Simulation summary

Experiment gives In3Ni2 (P-3m1) a formation enthalpy of -104 kJ/mol (at 298 K). trigonal In3Ni2 (#164) was studied in LDA (remark: doubtful: it includes the strain energy of another functional's geometry), where its energy of formation equals -0.24 eV per atom.

AgCuS2 (P21/c) was studied in PBE, where its shortest distance between two atoms equals 2.267 Å.

Zn5CdS6 (P31m) was studied in PET-OMat-S (machine-learned potential), where its energy of formation equals -0.78 eV per atom.

A Sb atom occupying a Mo lattice site (site 2 of 2) in hexagonal MoN (#194) (substitution level 1/16) was studied in MACE-MPA-0 (machine-learned potential), where its substitution energy equals 4.51 eV.

The (100) surface of LiSbTe2 (P-421m) (7.3 Å film) was studied in rev-vdW-DF2, where its ionization potential equals 5.20 eV.

FeCoNi2 (P4mm) was studied in PBEsol, where its lattice constant a equals 2.449 Å, its lattice constant c equals 7.050 Å, its density equals 9.114 g/cm³, its mean distance to the nearest neighbour equals 2.438 Å and its mean distance from Ni to its 12 nearest neighbours equals 2.458 Å.

Within LDA, Ti substituting for Sc in ScGe2SbTe5 (P3m1) (1 in 4) is found to have a net spin moment of the cell of 0.997 μB and a largest spin moment on one atom of 0.614 μB.

Within PBE, a (10-11)-oriented surface of rhombohedral B6P (#166) (slab thickness = 9.5 Å) is found to have a work function of 5.76 eV.

A (10-10)-oriented surface of trigonal Co2Rh (#164) (slab thickness = 4.5 Å) was studied in PBE, where its surface energy equals 2.24 J/m².

Experimentally, Hf0.5Ti0.5O2 (columbite-type (alpha-PbO2), disordered cations, Pbcn) has a bulk modulus of 147 GPa (ceramic, 300 K, high-pressure x-ray diffraction). Within MACE-MPA-0 (machine-learned potential), orthorhombic ordered Hf0.5Ti0.5O2 (#26) (remark: doubtful) is found to have a bulk modulus of 112 GPa.

A sheet of 1T-TaS2 (P-3m1) (2 layers) was studied in PBEsol, where its density of states within about 0.2 eV of the Fermi level equals 0.491 states/eV per atom.

orthorhombic AuCa4InN2 (#38) was studied in WC, where its calculated band gap equals 0.00 eV.

InGaSe2 (R3m) was studied in PBE+D3(BJ), where its energy of formation equals -0.49 eV per atom.

vacancy-ordered double perovskite Cl6Cs2Pb was studied in PBEsol (remark: doubtful: it includes the strain energy of another functional's geometry), where its energy of formation equals -1.42 eV per atom.

A (100)-oriented surface of tetragonal ordered Hf0.5Zr0.5O2 (#119) (slab thickness = 6.0 Å) was studied in PBE (remark: doubtful: it includes the strain energy of another functional's geometry), where its surface energy equals 0.94 J/m².

Within PBE, a neutral Sn interstitial in Sn3Si (P-4m2) (32-atom cell) is found to have a largest shift of a host atom of 2.946 Å.